DFT results

LiAs3O8 in C2/m, +1.5% biaxial strain in the (001) plane by r²SCAN → volume 11.8 Å³ per atom
Zr2WTiTe8 in No. 12, biaxial ε_∥ = -3%, (100) plane by rev-vdW-DF2 → volume 26.5 Å³ per atom
HfRhPb in No. 62, uniaxial strain ε = -0.75% along [100] by r²SCAN → volume 20.1 Å³ per atom
C18H10Cl2O2S2 in No. 14 by r2SCAN+D3(BJ) → volume 11.0 Å³ per atom [experiment: volume 11.04 Å³/atom (130 K, diffraction)]